[PBE+U] Gd₂PbSe₄ (I4̄2d): formation energy = -1.71 eV/atom
[GGA-PBE] TaWCo₆ (P6̄m2), -1.2% strain applied along the [112̄0] axis: density of states within about 0.2 eV of the Fermi level = 0.948 states/eV per atom
[MACE-MPA-0 (machine-learned potential)] Ta₃Nb₃C₄ (P3m1): lowest optical phonon at the zone centre (negative if imaginary) = -72.77 cm⁻¹
[GGA-PBEsol] BaCaHf2O6 (P4/mmm): volume = 13.9 Å³/atom
[rigid-ion Morse (force field)] GeTi2O6 (C222) (remark: without LO-TO splitting): highest zone-center phonon = 1006 cm-1
[DFT-LDA] BaNbO2S (P4/mmm): calculated band gap = 0.00 eV
[GGA-PBE] GaAlN2 (P3m1), +2% uniaxial strain along [1-100]: electron effective mass = 0.23 m_e
[GFN1-xTB (tight binding)] SnPbSi6 (R3m): volume = 24.6 Å³/atom
[DFT-LDA] TaSSe (P6₃mc): density of states within about 0.2 eV of the Fermi level = 0.810 states/eV per atom
[GGA-PBE] rock-salt YbO (remark: doubtful; without LO-TO splitting): highest zone-center phonon = 240 cm-1
[rev-vdW-DF2] HfWN2 (P-6m2): volume = 12.5 Å³/atom
[PBE0] Ag3AsSe3 (R3c), +2.25% biaxial strain in the (0001) plane, other dimensions held: calculated smallest direct gap = 2.384 eV
[r²SCAN] VTaNbC₃ (C2/m), C2/m-type order, 56% pairs of dissimilar atoms: density = 9.542 g/cm³, mean distance to the nearest neighbour = 2.168 Å, lattice constant a = 15.97 Å, lattice constant b = 3.103 Å, lattice constant c = 5.380 Å, β of the conventional cell = 109.7 °
[GGA-PBE] hcp Al (P63/mmc), -1.6% biaxial strain in the (0001) plane: strain normal to the (0001) plane = 0.992 %
[SevenNet-0 (machine-learned potential)] HfWN (P31m): volume = 13.8 Å³/atom
[GGA-PBEsol] Ga₃NO₃ (P6₃/m), under biaxial strain of -1.2% in the (101̄0) plane: energy relative to the unstrained cell = 2.608 meV/atom, mean in-plane stress, positive in tension = -2.518 GPa
[r²SCAN] Sc₂GaN₃ (Immm), under 10 GPa pressure: volume = 10.4 Å³/atom
[GGA-PBE] Hf₄Co₇Ge₆ (Im3̄m), under biaxial strain of +0.75% in the (110) plane: density = 10.66 g/cm³, mean distance to the nearest neighbour = 2.508 Å, shortest distance from Ge to its first shell of neighbours = 2.415 Å, longest distance from Ge to its first shell of neighbours = 2.514 Å
[MACE-MPA-0+D3(BJ) (machine-learned potential)] YLuAl2O6 (P-3m1), +1.2% uniaxial strain along [0001]: energy relative to the unstrained cell = 0.858 meV/atom, uniaxial stress, positive in tension = 2.009 GPa
[PET-OMat-S (machine-learned potential)] AuSbSn₂ (P3̄m1): volume = 27.6 Å³/atom
[r²SCAN] Nb₃TaO₈ (C222), under biaxial strain of -1% in the (100) plane: lattice constant a = 5.734 Å, lattice constant b = 8.744 Å, lattice constant c = 5.653 Å, density = 6.886 g/cm³, mean distance to the nearest neighbour = 1.987 Å, shortest distance from Nb to its first shell of neighbours = 1.952 Å
[GGA-PBEsol] AuCuSb (Pmm2), -0.5% biaxial strain in the (001) plane: volume = 18.3 Å³/atom
[GGA-PBE] SiGeO₄ (P4̄2₁m): formation energy = -2.09 eV/atom
[GGA-PBEsol] rutile HfO2 (P42/mnm): volume = 12.5 Å³/atom [experiment: HfO2 (P21/c): volume 11.53 Å³/atom (diffraction)]